Computed values

InGa2As3 (Imm2), on the lattice of InGa2P3
functional: DFT (PBE)
average nearest-neighbor distance: 2.416 Å
mean As-site bond distance (CN = 4): 2.451 Å

BSb, sheet, +1% biaxial strain in its plane
functional: r2SCAN meta-GGA
lowest optical-branch frequency at the BZ center (negative for an imaginary mode): 115.8 1/cm

monoclinic Al2CdSe2Te2 (C2), under biaxial strain of +3% in the (001) plane
functional: PW91
harmonic average of the effective mass of holes over crystal directions: 0.334 mₑ

tetragonal HgK2O2 (I4/mmm)
functional: CHGNet 0.3.0 (machine-learned potential)
atomic volume: 22.8 Å3/atom
expt.: volume 21.47 Å³/atom (diffraction)

ferroelectric orthorhombic ZrO2
functional: MACE-MPA-0 (machine-learned potential)
total energy relative to the CaF₂-type structure: -51.49 meV/atom

tetragonal Co3Ru3MoTi (P4mm), external pressure of 6 GPa
functional: DFT (PBEsol)
atomic volume: 12.2 Å3/atom

orthorhombic Al7Co4Ir (Pmmm), under biaxial strain of -0.5% in the (001) plane
functional: DFT (PBE)
atomic volume: 14.8 Å3/atom

tetragonal NbLaSn2O6 (P4/mmm)
functional: DFT (PBE)
calculated band-gap energy: 0.00 eV

tetragonal MoP (P4/nmm)
functional: PET-OMAD-S (machine-learned potential)
total energy with respect to the P63/mmc structure: 98.08 meV/atom

tetragonal RuCoGeSi (P4mm), under biaxial strain of -1% in the (110) plane
functional: DFT-LDA
near-Fermi-level density of states (DOS, window half-width ≈ 0.2 eV): 0.695 states/eV per atom
average Fermi velocity: 2.422 10⁵ m/s
strain energy: 3.640 meV/atom
average in-plane stress (tensile positive): -4.914 GPa

tetragonal ZrRu2PbO6 (P4/mmm)
functional: DFT-LDA
calculated band-gap energy: 0.00 eV

rhombohedral ZnGeN2 (R3m), +2% strain along [0001], no Poisson relaxation
functional: DFT (PBEsol)
average nearest-neighbor distance: 1.882 Å
shortest Zn–X distance (X in the first shell): 1.969 Å
distance from Zn to its farthest first-shell neighbor: 2.126 Å

trigonal W4S5Te3 (P3m1), +1% [1-100] uniaxial strain
functional: vdW-DF-cx
atomic volume: 20.3 Å3/atom

trigonal Al3Pt2 (P-3m1)
functional: DFT (PBE)
near-Fermi-level density of states (DOS, window half-width ≈ 0.2 eV): 0.172 states/eV per atom

InAgRb2Cl6 double perovskite, under biaxial strain of -0.5% in the (001) plane
functional: r2SCAN meta-GGA
conduction-band effective mass: 0.30 mₑ

beta-PbO2, -1% [001] uniaxial strain
functional: SevenNet-l3i5 (machine-learned potential)
lowest optical-branch frequency at the BZ center (negative for an imaginary mode): 65.69 1/cm

orthorhombic Al2GaAsSb2 (Imm2)
functional: PBEsol0
calculated minimum vertical band gap: 1.961 eV

rhombohedral ZnHgS2 (R3m)
functional: DFT (PBEsol)
atomic volume: 22.2 Å3/atom

tetragonal PtFeSr2O6 (P4/mmm)
functional: PW91
calculated band-gap energy: 0.00 eV

tetragonal ZnCdTe2 (P-4m2), under biaxial strain of -2% in the (001) plane
functional: bond-order (force field)
strain energy: 3.820 meV/atom
average in-plane stress (tensile positive): -1.008 GPa

SrBiCuS3 (Cmcm)
functional: MACE-MPA-0 (machine-learned potential)
atomic volume: 23.4 Å3/atom

cubic Si3Ge5 (P-43m)
functional: PW91
Hill shear modulus: 53.48 GPa
modulus of elasticity (Hill average): 128.7 GPa
elastic constant C11: 126.4 GPa
elastic constant C12: 45.10 GPa
elastic constant C44: 64.26 GPa

TiSiO4 (Cmmm)
functional: DFT (PBEsol)
harmonic average of the effective mass of holes over crystal directions: 1.778 mₑ
Hill shear modulus: 149.6 GPa
modulus of elasticity (Hill average): 375.8 GPa
ν_VRH: 0.256
polycrystalline longitudinal sound velocity: 10.36 km s⁻¹

hexagonal Ac3Ge (P63/mmc)
functional: r2SCAN meta-GGA
density ρ: 8.906 g/cm3
average nearest-neighbor distance: 3.439 Å
a-axis lattice constant: 7.628 Å
c-axis lattice parameter: 5.578 Å
mean Ge-site bond distance (CN = 12): 3.629 Å